Computed values

With LDA, we obtain for Ag (Fm-3m) a total DOS at the Fermi energy of 0.257 states/eV per atom, a mean Fermi velocity ⟨v_F⟩ of 14.38 10⁵ m/s, a G_H of 38.73 GPa, an E_Hill of 106.3 GPa, an elastic constant C11 of 167.0 GPa and an elastic constant C12 of 125.8 GPa. Measurements on Ag (Fm-3m) find a shear modulus of 27 GPa, a Young's modulus of 82.7 GPa (fcc), a C11 of 124 GPa (single crystal, 300 K) and a C12 of 89.7 GPa (fcc, single crystal, 298 K).
Calculations on BiIn (Pmmn, #59) (under biaxial strain of -3% in the (001) plane, other dimensions fixed) with PBEsol yield a total DOS at the Fermi energy of 0.427 states/eV per atom and a mean in-plane stress (negative in compression) of -4.420 GPa.
With AM05, we obtain for cubic ZrN a total DOS at the Fermi energy of 0.326 states/eV per atom, a mean Fermi velocity ⟨v_F⟩ of 10.44 10⁵ m/s, a G_H of 162.8 GPa, an E_Hill of 406.4 GPa, an elastic constant C11 of 591.1 GPa and an elastic constant C12 of 108.3 GPa. Measurements on ZrN (Fm-3m) find a shear modulus of 160 GPa, a Young's modulus of 510 GPa (fcc), a C11 of 471 GPa (rock salt) and a C12 of 88 GPa (295 K, neutron scattering).
With r2SCAN, we obtain for VN (P4/nmm) a total DOS at the Fermi energy of 0.739 states/eV per atom and a mean Fermi velocity ⟨v_F⟩ of 4.603 10⁵ m/s.
Calculations on SnGe (P63/mmc, #194) with PBE yield a total DOS at the Fermi energy of 0.529 states/eV per atom.
With LDA, we obtain for VWS2Te2 (P3m1, #156) (biaxial ε_∥ = +1.5%, (0001) plane) a total DOS at the Fermi energy of 0.409 states/eV per atom, an electron spin polarization in an energy window around E_F of -60.83 % and a maximum spin magnetic moment on a single atom of 0.559 μB.
With PBE, we obtain for Zn2Ta (Fd-3m, #227) (uniaxial strain ε = +0.5% along [111]) a total DOS at the Fermi energy of 0.391 states/eV per atom, an E_strain of 0.204 meV/atom and a uniaxial stress σ (positive in tension) of 1.153 GPa.
Calculations on MoWO4 (Cmmm, #65) (uniaxial strain ε = -0.75% along [010]) with RPBE yield a total DOS at the Fermi energy of 0.311 states/eV per atom.